CsCl-type CaTl (space group Pm-3m); PET-OMAD-S (machine-learned potential) (remark: without LO-TO splitting); highest Γ-point phonon frequency: 132 cm⁻¹
hexagonal close-packed Y; GGA-PBE; V/N: 32.8 Å^3/atom [experimental value: volume 33.01 Å³/atom (diffraction)]
cubic LaH2, -1% biaxial strain in the (001) plane; GGA-PBE; V/N: 14.9 Å^3/atom [experimental value: unstrained LaH2 (Fm-3m): volume 15.00 Å³/atom (diffraction)]
zinc blende ZnS, -1% biaxial strain in the (001) plane; GGA-PBEsol (remark: doubtful); out-of-plane strain ε_⊥ for the (001) orientation: 1.217 %
hcp Hf (space group P63/mmc), at 4 GPa; GGA-PBEsol; bulk resistivity × MFP, basal plane: 15.02 10⁻¹⁶ Ω m²; ρ_0λ along c: 11.01 10⁻¹⁶ Ω m²
gray antimony (Sb); PET-OMAD-S (machine-learned potential); Hill-averaged shear modulus G_H: 25.07 GPa; Hill Young's modulus E_H: 61.80 GPa; C11: 82.67 GPa; C12: 25.00 GPa; C13: 23.49 GPa; C33: 48.49 GPa [experimental value: shear modulus 19.61 GPa (polycrystal, 298 K), Young's modulus 77.9 GPa (298 K), C11 101 GPa (trigonal, single crystal, 298 K), C12 30.9 GPa (single crystal, 298 K), C13 27.6 GPa (α-As type), C33 44.8 GPa (trigonal, single crystal, 298 K)]
rhombohedral ScGaN2 (space group R-3m); r²SCAN; V/N: 10.4 Å^3/atom
antifluorite K2Te; GGA-PBE; electron effective mass: 0.30 m_0